Task: estimate the r2SCAN result for IrSr3O5 [Pcca].
Answer: magnetic moment per atom 0.00 Bohr magnetons per atom

Task: estimate the r2SCAN+U result for Mn2O3 [Fdd2].
Answer: magnetic moment per atom 1.60 Bohr magnetons per atom

Task: estimate the r2SCAN+rVV10 result for SrMg4O5 [I4].
Answer: magnetic moment per atom 0.00 Bohr magnetons per atom

Q: What does r2SCAN+rVV10 give for B3N3I2 [Pc]?
A: The magnetic moment per atom is 0.00 Bohr magnetons per atom.

Q: What does r2SCAN give for La2FeSi4 [Amm2]?
A: The magnetic moment per atom is 0.00 Bohr magnetons per atom.

Task: estimate the r2SCAN+rVV10 result for RuGd2O5 [P21/c] (remark: the magnetic order is undecided).
Answer: magnetic moment per atom 0.25 Bohr magnetons per atom

Task: estimate the r2SCAN+rVV10 result for WCr2Se5 [P-3] (remark: the magnetic order is undecided).
Answer: magnetic moment per atom 0.75 Bohr magnetons per atom

Q: What does r2SCAN+rVV10 give for YbSiBr6 [P1] (remark: the magnetic order is undecided)?
A: The magnetic moment per atom is 0.06 Bohr magnetons per atom.

Q: What does r2SCAN give for CoMo3S8 [P3m1] (remark: the magnetic order is undecided)?
A: The magnetic moment per atom is 0.00 Bohr magnetons per atom.

Task: estimate the r2SCAN+rVV10 result for cinnabar HgTe.
Answer: magnetic moment per atom 0.00 Bohr magnetons per atom

Q: What does r2SCAN+U give for MnCd2O4 [Pbam] (remark: the magnetic order is undecided)?
A: The magnetic moment per atom is 0.43 Bohr magnetons per atom.

Task: estimate the r2SCAN+rVV10 result for GaBi2AgO5 [P-1].
Answer: magnetic moment per atom 0.00 Bohr magnetons per atom

Task: estimate the r2SCAN+U result for Cu4Ca3O7 [Cmmm].
Answer: magnetic moment per atom 0.00 Bohr magnetons per atom

Q: What does r2SCAN give for Fe3Mn2Ge3 [Cmcm] (remark: the magnetic order is undecided)?
A: The magnetic moment per atom is 1.67 Bohr magnetons per atom.

Q: What does r2SCAN give for W3O5 [P-1]?
A: The magnetic moment per atom is 0.00 Bohr magnetons per atom.

Task: estimate the r2SCAN result for Mn2GeC [P63/mmc].
Answer: magnetic moment per atom 0.00 Bohr magnetons per atom

Q: What does HSE06 give for Fe3O4 [R-3]?
A: The magnetic moment per atom is 0.00 Bohr magnetons per atom.
Measurements on Fe3O4 (magnetite) find a saturation moment per atom of 0.6 μB (extrapolated to 0 K).

Task: estimate the r2SCAN+U result for SrCuO2 [P42/mmc].
Answer: magnetic moment per atom 0.00 Bohr magnetons per atom

Task: estimate the r2SCAN+U+rVV10 result for 3R-FeCuO2.
Answer: magnetic moment per atom 0.00 Bohr magnetons per atom
As measured, it has a saturation moment per atom of 1.25 μB (delafossite, rhombohedral, powder, in a saturating field, 8 K, pulsed-field magnetization).

Task: estimate the r2SCAN+rVV10 result for Cu2Ge2Te3 [Imm2].
Answer: magnetic moment per atom 0.00 Bohr magnetons per atom

Task: estimate the r2SCAN result for CrMoB4 [P3m1] (remark: the magnetic order is undecided).
Answer: magnetic moment per atom 0.00 Bohr magnetons per atom

Q: What does r2SCAN+U give for Sr2LaCoO5 [P21/m]?
A: The magnetic moment per atom is 0.00 Bohr magnetons per atom.

Task: estimate the r2SCAN+U result for V2Ni2O7 [C2/c].
Answer: magnetic moment per atom 0.00 Bohr magnetons per atom

Task: estimate the r2SCAN result for SrBa3O3 [Pm-3m].
Answer: magnetic moment per atom 0.00 Bohr magnetons per atom